Crystal, Symmetry, System, lab value, Theory, Remark, Result
trigonal W2MoGeC4, P3m1, -, -, HSE03, -, electronic density of states near the Fermi level (within about 0.2 eV) 0.379 states/eV per atom
Nb2V3Cr, Cmmm, -, -, r²SCAN, -, average distance from Nb to its 8 nearest neighbors 2.688 Å
monoclinic ordered CdSnAs0.5Sb1.5, C2, -, -, r²SCAN, -, unit-cell parameter a 14.21 Å; b-axis lattice constant 6.480 Å; length of lattice vector c 6.448 Å; density 5.637 g/cm³; nearest-neighbor distance averaged over all atoms 2.721 Å; interaxial angle β in the conventional cell 116.4 deg
rhombohedral auric bromide, R-3m, -, AuBr3 (P21/c): volume 30.66 Å³/atom (diffraction), HSE06, -, volume per atom 31.8 Å^3/atom
orthorhombic Mo4Pt3Ir, Cmm2, -, -, PET-OMat-S (machine-learned potential), -, Hill-averaged shear modulus G_H 144.2 GPa; Young's modulus E in the Hill approximation 367.2 GPa; Voigt-Reuss-Hill Poisson ratio ν_VRH 0.273; longitudinal sound speed in the polycrystalline material 5.403 km s⁻¹; polycrystalline transverse sound velocity 3.020 km s⁻¹; Debye temperature Θ_D from the average sound velocity 403.7 K
orthorhombic La2ScGe2, Immm, -, -, r²SCAN, -, intrinsic resistivity at 300 K 53.5 μΩ·cm
orthorhombic TiRu2NiAl2, Cmmm, -, -, r²SCAN, -, density 7.614 g/cm³; nearest-neighbor distance averaged over all atoms 2.537 Å; unit-cell parameter a 4.207 Å; b-axis lattice constant 12.30 Å; length of lattice vector c 3.056 Å; average distance from the Ni site to its 8 nearest neighbors 2.571 Å
trigonal In2CF2, P-3m1, -, -, r²SCAN, -, enthalpy of formation -1.00 eV/atom
L12 FePt3, -, -1.6% biaxial strain in the (001) plane, -, r²SCAN, not the ground state, minimum optical phonon frequency ω_min at the Γ point (imaginary modes negative) 99.56 cm^-1
orthorhombic strontium dioxide, Cmcm, +1% biaxial strain in the (001) plane, -, PBEsol, -, "minimum optical phonon frequency ω_min at the Γ point (imaginary modes negative) 106.7 cm^-1; orientationally averaged electronic relative permittivity ε_r,∞ 2.834; n_avg (long-wavelength limit, mean over directions) 1.684"
cubic BaCaAuSb, F-43m, -, -, PET-OMAD-S (machine-learned potential), without LO-TO splitting, highest phonon wavenumber at q = 0 (without LO–TO splitting) 132 cm^-1
rhombohedral In7P2As3Sb2, R3m, -0.75% uniaxial strain along [1-100], -, r²SCAN, -, volume per atom 29.5 Å^3/atom
tetragonal BaPt2As, I-42d, at 1.5 GPa, -, r²SCAN, -, unit-cell parameter a 5.183 Å; length of lattice vector c 16.14 Å; density 9.227 g/cm³; nearest-neighbor distance averaged over all atoms 2.663 Å; shortest bond length from As to its first coordination sphere 2.401 Å; longest As bond length in the first coordination shell 2.401 Å
monoclinic InGaAl4Te6, Cm, -, -, LDA, -, average electron effective mass 0.23 mₑ
tetragonal Zr2Ta2Au, I4/mmm, -, -, PET-OMAD-S (machine-learned potential), -, volume per atom 19.1 Å^3/atom
rhombohedral LuSbO3, R3m, -, -, PBEsol, -, Hill-averaged shear modulus G_H 27.43 GPa; Young's modulus E in the Hill approximation 73.44 GPa; maximum phonon frequency at Γ (simulation cell) 704.5 cm^-1; Voigt-Reuss-Hill Poisson ratio ν_VRH 0.339; longitudinal sound speed in the polycrystalline material 4.032 km s⁻¹; polycrystalline transverse sound velocity 1.991 km s⁻¹
cubic Mg2Cu6C, Fm-3m, -, -, HSE12, doubtful, electronic density of states near the Fermi level (within about 0.2 eV) 0.270 states/eV per atom
trigonal CsScCdBr6, P312, -, -, PBEsol, -, Hill-averaged shear modulus G_H 4.91 GPa; Young's modulus E in the Hill approximation 13.15 GPa; C11 25.38 GPa; C12 12.46 GPa; C13 10.12 GPa
tetragonal TaAu4, I4/m, -, -, PBEsol, without LO-TO splitting, highest phonon wavenumber at q = 0 (without LO–TO splitting) 148 cm^-1
rhombohedral LaNiCuGa, R3m, -3% uniaxial strain along [1-100], -, rev-vdW-DF2, -, calculated E_g 0.00 eV
trigonal ordered In1.5Al0.5AsBi, P3m1, -, -, PBEsol, -, enthalpy of formation -0.03 eV/atom
tetragonal Ti2Ir, I4/mcm, on the lattice of Zr2Ir, -, HSE06, -, calculated E_g 0.00 eV
Ta2Co, I4/mcm, -, volume 15.49 Å³/atom (diffraction), HSE06, -, volume per atom 15.2 Å^3/atom
rhombohedral ordered In0.4Al0.6N, R-3m, at 2.5 GPa, -, r²SCAN, -, dilatation ΔV/V -1.039 %